niobium disulfide (NbS2) (space group R-3m, rhombohedral), pressurized to 1 GPa by GFN1-xTB (tight binding) => density of states within about 0.2 eV of the Fermi level 1.056 states/eV per atom, mean Fermi velocity 2.049 10⁵ m/s
Ag5Al (space group P4/mmm) by GGA-PBEsol => volume 16.4 Å³ per atom
cadmium lead selenide (CdPbSe2) (space group Pmc21, orthorhombic) by GGA-PBEsol => static dielectric constant 13.4
Y3PtAl3Si2 (space group P-62m) by r²SCAN => density 5.715 g/cm³, mean distance to the nearest neighbour 2.746 Å, lattice constant a 6.887 Å, lattice constant c 4.236 Å, mean distance from the Pt site to its 9 nearest neighbours 2.739 Å
lead calcium molybdenum oxide (Pb2CaMoO6) (space group C2/m, monoclinic) by GGA-PBEsol => transverse speed of sound in a polycrystal 2.197 km/s, elastic Debye temperature 305.5 K
In4AlSb4As (space group Imm2) by r²SCAN (remark: without LO-TO splitting) => highest zone-center phonon 310 cm⁻¹
ordered Ta0.25Nb0.75N (space group Cm, monoclinic) by PET-OMAD-S (machine-learned potential) => elastic Debye temperature 652.2 K
VMg3Se4 (space group P-43m) by r²SCAN => spin polarisation near the Fermi level 100 %, largest spin moment on one atom 2.446 μB
CoAlSi (space group P21/m), at 3 GPa by GGA-PBEsol => volume 13.1 Å³ per atom
Hf3S2Se3Te (space group P3m1, trigonal) by r2SCAN+D3(BJ) => formation energy -1.56 eV per atom
Y-Ru-Al compound Y2RuAl (space group P4/mmm, tetragonal) by GGA-PBEsol => volume 21.0 Å³ per atom
Mg-La-Zn compound MgLaZn (space group P-62m, hexagonal) by vdW-DF-cx => computed band gap 0.00 eV
HgSb2S4 (space group C2/m, monoclinic) by rVV10 => volume 25.8 Å³ per atom
molybdenum (Mo) (space group Im-3m, cubic), (110)-plane biaxial strain: -0.8% by vdW-DF-cx => density of states within about 0.2 eV of the Fermi level 0.634 states/eV per atom, mean Fermi velocity 7.968 10⁵ m/s, Drude plasma energy (mean over directions) 8.900 eV, resistivity times mean free path, ρλ (mean over directions) 5.806 10⁻¹⁶ Ω m², energy relative to the unstrained cell 3.323 meV/atom, mean in-plane stress, positive in tension -4.031 GPa; vs measured: Mo (Im-3m): product of resistivity and mean free path = 7.7 10⁻¹⁶ Ω m² (film, 295 K, by Fuchs' model, Fuchs-Sondheimer fit of resistivity against thickness); unstrained Mo (Im-3m): plasma energy = 7.5 eV
nickel digermanide (NiGe2) (space group Pnnm, orthorhombic) by HSE => lowest optical phonon at the zone centre (negative if imaginary) 62.58 cm⁻¹
Pd-Au-Zn compound PdAuZn (space group I4mm, tetragonal), (001)-plane biaxial strain: +1.5% by HSE12s => computed band gap 0.00 eV
ordered Sn0.1Ge0.3Si0.6 (space group Imm2, orthorhombic) by BEEF-vdW => lowest optical phonon at the zone centre (negative if imaginary) 50.37 cm⁻¹
orthorhombic TiPd martensite by PBEsol+DMFT => largest lasting moment of a d shell in the paramagnet 0.308 μB, largest instantaneous moment of a d shell 1.677 μB, mass enhancement of the quasiparticles 1.282
ordered Sn0.5Ge0.5S (space group Pm, monoclinic) by r2SCAN0+SOC => computed band gap 1.09 eV
ordered GaP0.8As0.2 (space group I-4m2, tetragonal) by PET-OMAD-S+D3(BJ) (machine-learned potential) => elastic constant C44 58.81 GPa, Poisson's ratio (Hill average) 0.270, Vickers hardness (empirical estimate) 6.688 GPa, longitudinal speed of sound in a polycrystal 5.561 km/s, transverse speed of sound in a polycrystal 3.123 km/s, elastic Debye temperature 381.1 K
InNbO4 (space group F-43m) by r2SCAN+D3(BJ)-ATM => mean electronic relative permittivity 2.297, long-wavelength refractive index (mean over directions) 1.516, birefringence (extraordinary less ordinary index) 0.000
LuBrI2 (space group P21/m, monoclinic) by GGA-PBEsol (remark: without LO-TO splitting) => highest zone-center phonon 162 cm⁻¹
magnesium metasilicate (MgSiO3) (space group R32, rhombohedral), pressurized to 6 GPa by DD-RSH-CAM => computed band gap 9.66 eV; vs measured: MgSiO3 (enstatite, Pbca) at ambient pressure: band gap = 8.8 eV (300 K, normal-incidence specular reflectance)
Mg4PdIn (space group I422) by rMS-RPBEl => volume 21.4 Å³ per atom
V-Co compound VCo (space group Pm-3m, cubic) by LAK => density of states within about 0.2 eV of the Fermi level 0.360 states/eV per atom, mean Fermi velocity 2.649 10⁵ m/s, spin polarisation near the Fermi level 77.99 %, largest spin moment on one atom 1.774 μB
cobalt zirconium silicide (Co2ZrSi2) (space group Fmmm, orthorhombic) by PBEsol+DMFT => largest lasting moment of a d shell in the paramagnet 0.122 μB, largest instantaneous moment of a d shell 1.354 μB, mass enhancement of the quasiparticles 1.232
Pt-Ni compound PtNi5 (space group P4/mmm, tetragonal) by HSEsol => magnetic moment 0.75 μB per atom
MgZn2C3N6 (space group C2/m, monoclinic) by PET-MAD-S 1.6 (machine-learned potential) => bulk modulus 112 GPa
SrInGeH (space group P3m1) by HSE => computed band gap 0.95 eV
silver zinc tin sulfide (Ag2ZnSnS4) (space group I-42m, tetragonal), (110)-plane biaxial strain: -0.5% by PET-OMAD-S (machine-learned potential) => volume 22.1 Å³ per atom
titanium zirconium germanide (TiZrGe) (space group P4/nmm, tetragonal) by DFT-LDA (remark: doubtful: it includes the strain energy of another functional's geometry) => formation energy -0.50 eV per atom
InAsS (space group P21/m, monoclinic) by DFT-LDA (remark: without LO-TO splitting) => highest zone-center phonon 283 cm⁻¹